Compound  Space group  Case  Method  Result  observed
YInTe₂  No. 160  using the InBiTe₂ cell parameters  DFT-PBEsol  N(E) within ~0.2 eV of EF 0.068 states/eV per atom  -
TaSi  No. 71  -  DFT-PBEsol  N(E) within ~0.2 eV of EF 0.212 states/eV per atom; average band velocity magnitude at EF 3.627 10⁵ m/s; directionally averaged bare plasma frequency 2.258 eV; orientation-averaged ρλ product 44.92 10⁻¹⁶ Ω m²  -
Ru₂LaGeP  No. 107  biaxial ε∥ = +1%, (001) plane  r²SCAN+D3(BJ)-ATM  N(E) within ~0.2 eV of EF 0.405 states/eV per atom; E_strained − E_unstrained 3.363 meV per atom; average in-plane stress (σxx + σyy)/2 (tensile > 0) 3.072 GPa  -
Ga₂Au₂Ba  No. 139  ε_[001] = +2.25%, uniaxial  DFT-HSE06  N(E) within ~0.2 eV of EF 0.465 states/eV per atom; E_strained − E_unstrained 1.162 meV per atom; uniaxial stress (+ tensile, − compressive) 0.755 GPa  -
Cu3Au-type CdPt₃  -  biaxial ε∥ = +0.8%, (001) plane  DFT-PBEsol  N(E) within ~0.2 eV of EF 0.903 states/eV per atom; average band velocity magnitude at EF 4.374 10⁵ m/s; E_strained − E_unstrained 1.194 meV per atom; average in-plane stress (σxx + σyy)/2 (tensile > 0) 1.454 GPa  -
Zr₄B₂TeSe  No. 187  using the Zr₄C₂TeSe cell parameters  DFT-HSE06  N(E) within ~0.2 eV of EF 0.388 states/eV per atom  -
TaTiBa₂O₆  No. 123  using the Ba₂AlTaO₆ cell parameters  vdW-DF-cx  N(E) within ~0.2 eV of EF 0.203 states/eV per atom  -
Sr3InO  Pm-3m  on the lattice of Ba3InO  DFT (LDA)  N(E) within ~0.2 eV of EF 0.912 states/eV per atom  -
antiperovskite GaCr₃N  -  -  DFT-r2SCAN  N(E) within ~0.2 eV of EF 0.933 states/eV per atom; arithmetic mean of the Voigt and Reuss shear moduli 121.2 GPa; Hill Young's modulus EH 314.7 GPa; elastic stiffness coefficient c11 507.5 GPa; elastic stiffness coefficient c12 137.2 GPa; elastic stiffness coefficient c44 90.63 GPa  -
IrCaB  No. 187  -  N12  N(E) within ~0.2 eV of EF 0.359 states/eV per atom; average band velocity magnitude at EF 5.649 10⁵ m/s; arithmetic mean of the Voigt and Reuss shear moduli 39.90 GPa; Hill Young's modulus EH 107.9 GPa; elastic stiffness coefficient c11 232.3 GPa; elastic stiffness coefficient c12 168.1 GPa  -
CuMoTiHf  No. 99  -  DFT-r2SCAN  N(E) within ~0.2 eV of EF 0.879 states/eV per atom; average band velocity magnitude at EF 3.658 10⁵ m/s; directionally averaged bare plasma frequency 4.709 eV; in-plane Drude plasma frequency 4.807 eV; c-axis Drude plasma frequency 4.506 eV; orientation-averaged ρλ product 9.344 10⁻¹⁶ Ω m²  -
Mo₂VNb₅  No. 5  ε_[100] = -4.5%, uniaxial  DFT-r2SCAN  N(E) within ~0.2 eV of EF 0.900 states/eV per atom; E_strained − E_unstrained 13.09 meV per atom; uniaxial stress (+ tensile, − compressive) -7.579 GPa  -
TiHf₃CN₃  No. 71  -  r²SCAN+SOC  N(E) within ~0.2 eV of EF 0.291 states/eV per atom  -
InPdAuLa  No. 160  -  DFT-HSE06  N(E) within ~0.2 eV of EF 0.537 states/eV per atom; average band velocity magnitude at EF 6.426 10⁵ m/s  -
Co4N  Pm-3m  +3% biaxial strain in the (111) plane  DFT-PBEsol  N(E) within ~0.2 eV of EF 1.338 states/eV per atom; spin polarisation in the vicinity of the Fermi level -78.61 %; largest single-site spin moment (m_max) 1.947 μB; E_strained − E_unstrained 18.98 meV per atom; average in-plane stress (σxx + σyy)/2 (tensile > 0) 9.836 GPa  Co4N (Pm-3m): ordered moment = 1.48 μB (film, for Co, 300 K, XMCD)
Al₂Cu₂Zn₂ZrHf  No. 115  -  rev-vdW-DF2  N(E) within ~0.2 eV of EF 0.308 states/eV per atom  -
ScGeSbTe4  R3m  +3% biaxial strain in the (0001) plane, other dimensions held  DFT (LDA)  N(E) within ~0.2 eV of EF 0.101 states/eV per atom; E_strained − E_unstrained 16.02 meV per atom; average in-plane stress (σxx + σyy)/2 (tensile > 0) 2.836 GPa  -
B2 rhodium aluminide  No. 221  ε_[110] = +2%, uniaxial  DFT-PBEsol  N(E) within ~0.2 eV of EF 0.319 states/eV per atom; average band velocity magnitude at EF 5.122 10⁵ m/s; E_strained − E_unstrained 4.551 meV per atom; uniaxial stress (+ tensile, − compressive) 5.530 GPa  -
CaGe₂Ir₂  No. 139  -  DFT-r2SCAN  N(E) within ~0.2 eV of EF 0.614 states/eV per atom; directionally averaged bare plasma frequency 5.634 eV; in-plane Drude plasma frequency 5.744 eV; c-axis Drude plasma frequency 5.406 eV; orientation-averaged ρλ product 10.10 10⁻¹⁶ Ω m²; resistivity–mean free path product in the basal plane 9.794 10⁻¹⁶ Ω m²  -
AuBaGe  No. 187  -  DFT-PBEsol  N(E) within ~0.2 eV of EF 0.843 states/eV per atom; average band velocity magnitude at EF 3.535 10⁵ m/s  -
TaP (tantalum monophosphide)  No. 62  -  DFT-HSE06  N(E) within ~0.2 eV of EF 0.262 states/eV per atom  -
Al4Se3S2  C2/m  -  DFT-HSE06  N(E) within ~0.2 eV of EF 0.193 states/eV per atom  -
Ga₂SbN₂As  No. 156  using the Ga₂AlN₂As cell parameters  DFT-r2SCAN  N(E) within ~0.2 eV of EF 0.333 states/eV per atom; c-axis Drude plasma frequency 2.762 eV; orientation-averaged ρλ product 18.83 10⁻¹⁶ Ω m²; resistivity–mean free path product in the basal plane 16.12 10⁻¹⁶ Ω m²  -
BaFe2PAs  I4mm  -  WC  N(E) within ~0.2 eV of EF 0.592 states/eV per atom  -
Al₃Rh  No. 194  -  r²SCAN+rVV10  N(E) within ~0.2 eV of EF 0.170 states/eV per atom  -
ZnAuPd  No. 107  -  DFT-r2SCAN  N(E) within ~0.2 eV of EF 0.289 states/eV per atom; average band velocity magnitude at EF 9.127 10⁵ m/s; directionally averaged bare plasma frequency 7.072 eV; in-plane Drude plasma frequency 6.769 eV; c-axis Drude plasma frequency 7.643 eV; orientation-averaged ρλ product 10.63 10⁻¹⁶ Ω m²  -
NbTiLa₂Ge₂  No. 115  +2% (001) biaxial strain, out-of-plane dimension fixed  DFT-PBEsol  N(E) within ~0.2 eV of EF 1.090 states/eV per atom; E_strained − E_unstrained 9.676 meV per atom; average in-plane stress (σxx + σyy)/2 (tensile > 0) 3.309 GPa  -
AuFe2Zn  P4/mmm  -  WC  N(E) within ~0.2 eV of EF 0.746 states/eV per atom; average band velocity magnitude at EF 2.892 10⁵ m/s; spin polarisation in the vicinity of the Fermi level -67.20 %; largest single-site spin moment (m_max) 2.630 μB  -
Cu₃AsSe₄  No. 215  external pressure of 1 GPa  DFT-HSE06  N(E) within ~0.2 eV of EF 0.145 states/eV per atom  -
Zr₂ScAg  No. 25  -  optB88-vdW  N(E) within ~0.2 eV of EF 1.177 states/eV per atom; average band velocity magnitude at EF 2.270 10⁵ m/s  -
L12 Ni₃Mn  -  uniaxial strain ∥ [110]: +2%, transverse dimensions constant  optB88-vdW  N(E) within ~0.2 eV of EF 1.074 states/eV per atom; average band velocity magnitude at EF 2.479 10⁵ m/s; spin polarisation in the vicinity of the Fermi level 1.75 %; largest single-site spin moment (m_max) 3.220 μB; E_strained − E_unstrained 4.123 meV per atom; uniaxial stress (+ tensile, − compressive) 5.730 GPa  unstrained Ni3Mn (Pm-3m): ordered moment = 3.18 μB (powder, for Mn, ordered, W = 0.905, neutron diffraction)
Ru₂VZr  No. 123  -  DFT-PBEsol  N(E) within ~0.2 eV of EF 1.159 states/eV per atom; average band velocity magnitude at EF 2.866 10⁵ m/s; spin polarisation in the vicinity of the Fermi level 45.52 %; arithmetic mean of the Voigt and Reuss shear moduli 84.45 GPa; Hill Young's modulus EH 224.8 GPa; elastic stiffness coefficient c11 330.2 GPa  -